crystal	space group	case	theory	remark	result	measured
Ba3Mo2O2(PO4)4	P-1, No. 2	-	r2SCAN+U	the magnetic order is undecided	maximum on-site magnetic moment 0.44 μB; magnetic polarization J 0.06 T	-
Bi2MoO6	Pca21, No. 29	-	r2SCAN+rVV10	-	density ρ 8.36 g/cm3; energy relative to competing phases -32 meV per atom; cohesive energy of the solid 4.94 eV per atom	density 8.29 g/cm³ (koechlinite, calculated from X-ray cell)
BaBeTiO4	Cm, No. 8	-	r2SCAN	-	volume 15.2 Å³ per atom	-
LiY2B6	Pmma, No. 51	-	r2SCAN	-	volume 10.9 Å³ per atom	-
CuTe2Cl	P21/c, No. 14	-	r2SCAN+rVV10	-	bulk modulus B0 23 GPa	-
PbMnO3	Pm-3m	-	r2SCAN	-	ΔEf -1.63 eV per atom	-
silver(I) cyanide (AgCN)	R3m, No. 160	-	r2SCAN, of the electrons alone, at long wavelengths	-	refractive index n 1.829; birefringence 0.384	refractive index 1.685 (at 589 nm, in the basal plane)
Tl5Se2Br	I4/mcm, No. 140	-	r2SCAN	-	density ρ 8.35 g/cm3; energy relative to competing phases -3 meV per atom; cohesive energy of the solid 2.69 eV per atom	-
NaAl(AsO4)F	C2/c, No. 15	-	r2SCAN	-	ΔEf -2.45 eV per atom	-
Cs2Pt3Se4	Fmmm	-	PBE	-	density ρ 6.84 g/cm3; energy relative to competing phases -21 meV per atom; cohesive energy of the solid 3.89 eV per atom	-
Mg2GeO3(TeO3)	R-3	-	r2SCAN+rVV10	-	bulk modulus B0 62 GPa	-
dirubidium tungstate (Rb2WO4)	P-3m1, No. 164	-	PBE	-	density ρ 4.40 g/cm3; energy relative to competing phases 16 meV per atom; cohesive energy of the solid 5.40 eV per atom	-
TlPrHgTe3	R3m	-	r2SCAN+rVV10	-	ΔEf -0.86 eV per atom	-
Co2ZrGe	Fm-3m, No. 225	double counting: fixed, kelvin: 600	PBEsol+DMFT at 600 K with a fixed double counting	-	magnetic-ion PDOS normalized to the total DOS at the poorer DMFT gap edge (0 when the gap is absent or determined by a wide band) 0.0 %	-
Mn6FeAlSi2	P21, No. 4	-	r2SCAN	-	volume 12.8 Å³ per atom	-
antifluorite disilver telluride	-	-	PBE	-	density ρ 7.46 g/cm3; energy relative to competing phases 34 meV per atom; cohesive energy of the solid 2.51 eV per atom; density of states at the Fermi energy 0.02 per eV per atom	density 7.98 g/cm³ (isometric high-temperature form, face-centered, above 149.5 C, X-ray cell); Ag2Te (P21/c): cohesive energy 2.82 eV per atom (heats of formation)
Li8CeC	P4/nmm, No. 129	-	r2SCAN	-	net magnetization 0.00 μB/atom	-
MgBe4S5	I-4, No. 82	compare: mixture	PBEsol	-	volume V from the PBE functional revised for solids (PBEsol) 15.59 Å³ per atom; PBEsol formation energy -1.124 eV per atom	-
BaNiC2	P4/mmm, No. 123	-	r2SCAN+rVV10	-	net magnetization 0.00 μB/atom	-
V3AuN	Pm-3m, No. 221	double counting: fixed, kelvin: 600	PBEsol+DMFT at 600 K with a fixed double counting, paramagnetic	-	calculated paramagnetic-phase band gap from dynamical mean-field theory 0.0 eV; ratio of the DMFT effective mass to the band mass 1.5; linear specific-heat coefficient γ (DMFT, per f.u.) 23.8 mJ/(mol K²); max. long-lived local moment mz (DMFT, PM phase) 0.5 μB; largest equal-time local moment along one axis in DMFT 1.91 μB	-
dilithium metasilicate (Li2SiO3)	Cmc21, No. 36	-	r2SCANh	-	volume 9.7 Å³ per atom	volume 9.83 Å³/atom (298 K, diffraction)
Ag2CaO2	I41/amd, No. 141	-	TASK	-	calculated electronic band gap 2.18 eV	-
K2GdCuMo2O10	P-1	-	r2SCAN	the magnetic order is undecided	maximum on-site magnetic moment 6.87 μB; magnetic polarization J 0.00 T; energy of the lowest non-ferromagnetic order relative to the ferromagnetic state 0.0 meV per magnetic atom	-
ordered SrHf0.5Ti0.5O3	R32, No. 155	-	r2SCAN	-	volume 12.8 Å³ per atom	-
NaTcCl6	R-3	-	r2SCAN+rVV10	-	net magnetization 0.25 μB/atom	-
KVN2	P4/nmm	-	r2SCAN+rVV10	-	density ρ 3.43 g/cm3; energy relative to competing phases 31 meV per atom; cohesive energy of the solid 4.82 eV per atom; density of states at the Fermi energy 0.02 per eV per atom	-
Hg3TeI4	R3c, No. 161	-	HSE06	-	calculated minimum direct energy gap 2.29 eV	-
manganous oxide (MnO)	I-4m2, No. 119	-	r2SCAN	-	volume 12.8 Å³ per atom	MnO (Fm-3m): volume 10.97 Å³/atom (diffraction)
BaRu2O6	F222	-	r2SCAN+rVV10	-	volume 13.5 Å³ per atom	-
carborundum (SiC)	R-3, No. 148	-	PBE	-	ΔEf 0.08 eV per atom	SiC (phase not stated): formation enthalpy -66.2 kJ/mol (298 K)
Ca3CuO2F4	P4/mmm	-	r2SCAN	-	density ρ 3.82 g/cm3; energy relative to competing phases 9 meV per atom; cohesive energy of the solid 5.28 eV per atom	-
KCuSe	P63/mmc, No. 194	-	r2SCAN+rVV10	-	density ρ 4.27 g/cm3; energy relative to competing phases 11 meV per atom; cohesive energy of the solid 3.39 eV per atom	-